DFT results

HfAg in P4/nmm, no. 129
functional: r²SCAN
volume: 19.3 A^3/atom

ZrCu4Ag in F-43m, no. 216
functional: r²SCAN
volume: 13.9 A^3/atom

Ba2InIrO6 in Fm-3m
functional: r²SCAN
volume: 13.9 A^3/atom
lab value: Ba2InIrO6 (P-3m1): volume 14.56 Å³/atom (diffraction)

Ca2MnAl2Si4BO16 in P-1, no. 2
functional: r²SCAN+U
volume: 11.0 A^3/atom

Cs3SrMn2Cl9 in P-3m1
functional: r²SCAN+U+rVV10
volume: 29.0 A^3/atom

Y2RhSn in P21/m
functional: r²SCAN
volume: 24.9 A^3/atom

Ba2CaCr2O6 in I4/mmm, no. 139
functional: r²SCAN+U
volume: 14.1 A^3/atom

Rb2Cu3HgF12 in C2/m, no. 12
functional: r²SCAN
volume: 14.8 A^3/atom

Nb2W5 in R-3m, no. 166
functional: r²SCAN
volume: 16.4 A^3/atom

Fe3NiP4 in Pm, no. 6
functional: r²SCAN
volume: 11.6 A^3/atom

KFeIO6 in P312
functional: r²SCAN
volume: 14.7 A^3/atom

NaCl-type YbTe
functional: r²SCAN+rVV10
volume: 30.2 A^3/atom
lab value: volume 32.25 Å³/atom (diffraction)

ZnTiAs2O6 in Cm, no. 8
functional: r²SCAN
volume: 13.7 A^3/atom

RbCdVBr6 in C2, no. 5
functional: r²SCAN+U+rVV10
volume: 33.9 A^3/atom

Y2SnSe4 in C2/m, no. 12
functional: r²SCAN+rVV10
volume: 29.2 A^3/atom

MnAgAu2 in Fm-3m
functional: r²SCAN
volume: 17.1 A^3/atom